Zn3CdS3Se in #156; WC; calculated band gap: 1.22 eV
Mg2SeS in P3m1, 3 + 3 superlattice; DD-PBE0; calculated band gap: 4.29 eV
Sn2Si3C4Ge in P3m1; DFT-r2SCAN; calculated band gap: 0.00 eV
MgZrIrIn in F-43m, +1.5% uniaxial strain along [110]; DFT-HSE06; calculated band gap: 1.06 eV
GaV4AgC2 in #187; DFT-HSE06; calculated band gap: 0.00 eV
Mg3S2Se in #160; SOGGA11-X; calculated band gap: 5.79 eV
Si4CGe3 in #38; MS1; calculated band gap: 0.00 eV
Al2GaAs2Sb in #119, at 3 GPa; RS-DDH; calculated band gap: 1.61 eV
Y4AgAl3 in Pmmm, on the lattice of Sc4AgAl3; DFT-HSE06; calculated band gap: 0.00 eV
strontium dicarbide-I, -4.5% biaxial strain in the (001) plane, other dimensions held; SCAN0; calculated band gap: 3.54 eV
ZrTiTe4 in C2/m, +1.2% uniaxial strain along [100]; HSE06+D3(BJ); calculated band gap: 0.00 eV
strontium metasilicate in #221; DFT-HSE06; calculated band gap: 4.64 eV
Al4CuAg2 in #123; WC; calculated band gap: 0.00 eV
CsAcTeSe in R3m; DFT-r2SCAN; calculated band gap: 2.39 eV
ZnAu2SiO4 in #82; DFT-r2SCAN; calculated band gap: 0.00 eV
InRb2SbI6 in #146, at 1 GPa; DFT-HSE06; calculated band gap: 0.68 eV
AuSr2LiO4 in #123; DFT-HSE06; calculated band gap: 2.93 eV
YInSc2N4 in #8; DFT-HSE06; calculated band gap: 2.03 eV
LaTiAlGe2 in I-4m2; DFT-HSE06; calculated band gap: 0.00 eV
Ag2CuAl in P4mm; r2SCAN+rVV10; calculated band gap: 0.00 eV
ZnIrBa2N in #123, +1% uniaxial strain along [110]; HISS; calculated band gap: 0.00 eV
Ga3InP2Sb2 in #6; LAK; calculated band gap: 0.00 eV
Cu2BeBrCl3 in #8, -2.4% biaxial strain in the (010) plane, other dimensions held; DFT-PBEsol; calculated band gap: 2.20 eV
Co2MnGe in #225, at 7.5 GPa; HISS; calculated band gap: 0.00 eV [expt.: Co2MnGe (L21 Heusler, Fm-3m) at ambient pressure: band gap = 0 eV (metallic, no gap)]